- MnS6F2 in C2/m, ferromagnetic (001) planes stacked antiferromagnetically: BEEF-vdW magnetic moment 0.0 μB per atom
- Sn3Pt2Se10 in P-3m1, with the lattice vectors of Sn3Pt2S10: HSE06+D3(BJ) density of states within about 0.4 eV of the Fermi level 0.061 states/eV per atom
- La2MoO6 in I-42m, 12 GPa: WC volume 15 Å³ per atom; vs experimental value: La2MoO6 (I-42m) at ambient pressure: volume 14.85 Å³/atom (diffraction)
- lithium tetrathioantimonate in I4/mmm: mBEEF density of states within about 0.2 eV of the Fermi level 0.441 states/eV per atom